First-principles data

BEEF-vdW predicts that LuHI (R-3m) has a volume per atom of 23.3 Å³/atom.
r2SCAN+D3(BJ)-ATM predicts that Sr5CdO6 (C2/m) has an enthalpy of formation of -2.73 eV atom⁻¹.
DFT (LDA) gives alpha-Ti (-2.4% uniaxial strain along [1-100]) an electronic density of states near the Fermi level (within about 0.2 eV) of 1.169 states/eV per atom, an average Fermi velocity of 2.660 10⁵ m/s, a ħω_p (directional average) of 4.120 eV, a directionally averaged resistivity–mean free path product of 10.04 10⁻¹⁶ Ω m², an E_strain of 3.911 meV per atom and a uniaxial stress (+ tensile, − compressive) of -2.908 GPa. Experimentally, unstrained Ti (P63/mmc) has a plasma energy of 2.52 eV (Drude fit by eye to infrared optical constants).
mBJ predicts that CsCaCO3F (P-6m2) has a calculated energy band gap of 6.99 eV.
DFT (r2SCAN) gives ZrW3O8 (P1) a theoretical density of 10.10 g/cc, an avg. NN distance rNN of 2.027 Å, a unit cell dimension a of 4.741 Å, a unit cell dimension b of 4.963 Å, a lattice constant c of 5.548 Å and an average distance from Zr to its 7 nearest neighbors of 2.145 Å.
hybrid DFT (HSE06) gives Zr4Al5B3 (P-6m2) (remark: doubtful: the cell and its end members may not have kept one structure) an energy relative to the composition-weighted average of ZrB2 and ZrAl2 in their P6/mmm forms of 283.8 meV per atom.
OFR2 predicts that TiVGe (I4/mmm) (remark: doubtful: it includes the strain energy of another functional's geometry) has an enthalpy of formation of -0.60 eV atom⁻¹.
DFT-PBEsol gives Li3TaS3Te (R3m) a hole effective mass mh* harmonically averaged over directions of 1.718 m_e, a shear modulus (VRH average) of 5.99 GPa, a polycrystalline Young's modulus (Hill) of 15.18 GPa, an elastic stiffness constant C11 of 19.73 GPa and an elastic stiffness constant C12 of 5.52 GPa.
DFT (r2SCAN) gives Ta2CN (Amm2) an electrical resistivity at 300 K of 46.0 micro-ohm cm.
SevenNet-0 (machine-learned potential) predicts that SrSiF6 (Fm-3m) has a volume per atom of 17.7 Å³/atom.
RPA@r2SCAN gives SrRuCdH6 (R3m) an enthalpy of formation of -0.27 eV atom⁻¹.
SevenNet-l3i5 (machine-learned potential) gives ZrNbWN3 (P-3m1) an elastic stiffness constant C44 of 91.03 GPa, a νH of 0.351, a polycrystalline longitudinal sound velocity of 6.349 km/s, a speed of sound (shear waves, polycrystal) of 3.045 km/s and a Debye temperature from elastic constants of 458.3 K.